Calculated properties

Within DFT-PBE, T′-Pr2CuO4 in I4/mmm (+1% biaxial strain in the (001) plane, other dimensions held) is found to have a density of states N(E) averaged over approximately EF ± 0.2 eV of 1.758 states/eV per atom, a DOS spin polarization near EF of 95.47 %, a largest local spin magnetic moment μ_spin of 1.719 Bohr magnetons, a strain energy of 2.945 meV atom⁻¹ and an average of the two in-plane principal stresses (tension taken as positive) of 3.875 GPa. As measured, unstrained Pr2CuO4 (I4/mmm) has an ordered moment of 0.45 μB (single crystal, for Cu, 20 K, single-crystal neutron diffraction).

Within DFT (LDA), SnSi3C2Ge2 in P3m1 is found to have an atomic volume of 16.7 A^3/atom.